Computed values

trigonal CaMg2Sb2 in P-3m1 was studied in RPBE, where its theoretical minimum direct band gap equals 1.389 eV.

trigonal Co2ZrSi6 in P-3m1 ((11-20)-plane biaxial strain: -2%) was studied in PET-OMAD-S (machine-learned potential), where its volume per atom equals 14.0 Å3/atom.

Within PET-OMAD-S (machine-learned potential), rhombohedral ordered Sc0.8Ga0.2N in R-3m is found to have a bulk modulus K of 193 GPa.

Within PET-MAD-S 1.6 (machine-learned potential), In3Ga2Al3N8 in P3m1 is found to have an enthalpy of formation of -0.73 eV atom⁻¹.

tetragonal GaAl2Sb3 in I-4m2 (+1% strain along [001], no Poisson relaxation) was studied in r²SCAN, where its effective mass of electrons equals 0.11 mₑ.

cubic antimony sesquioxide (Sb2O3) in Fd-3m was studied in r2SCAN+D3(BJ), where its volume per atom equals 16.9 Å3/atom. When it is measured, the volume is 17.34 Å³/atom (diffraction).

monoclinic ordered Hf0.25Zr0.75Se2 in C2/m (+1.2% [100] uniaxial strain) was studied in r²SCAN, where its unit cell dimension a equals 16.46 Å, its unit-cell edge length b equals 3.848 Å, its lattice constant c equals 12.20 Å, its density ρ equals 5.710 g/cm^3, its average nearest-neighbor distance ⟨dNN⟩ equals 2.681 Å and its minimum first-shell coordination distance d_min of Zr equals 2.671 Å.

HfO2 in Pca21 (-1% uniaxial strain along [100]) was studied in PBEsol, where its theoretical bandgap energy equals 4.27 eV. In experiments on unstrained HfO2 (phase not stated), the band gap is 5.8 eV.

Within rVV10, monoclinic ordered W0.75Mo0.25Se1.75Te0.25 in Cm ([001]–[010] shear strain: +3.38%) is found to have a harmonic average of the effective mass of holes over crystal directions of 0.988 mₑ, an elastic strain energy of 5.004 meV/atom and a shear stress σs of 2.148 GPa.

Within GW (G₀W₀@PBE), tetragonal ordered ZnS0.5Se0.5 in P-4m2 ((100)-plane biaxial strain: +3%) is found to have a theoretical minimum direct band gap of 2.120 eV.

Within PBE, a two-dimensional (2D) nanosheet of ordered In0.75Ga0.25Te0.5Se0.5 is found to have a harmonic average of the effective mass of holes over crystal directions of 0.241 mₑ.

Within rVV10, tetragonal Mn3Co3Pt2 in P4mm ((001)-plane biaxial strain: -2%) (remark: not the ground state) is found to have a mean density of states in a window of roughly ±0.2 eV centred on EF of 1.361 states/eV per atom, a spin polarisation in the vicinity of the Fermi level of -9.63 % and a largest local spin magnetic moment μ_spin of 3.177 μ_B.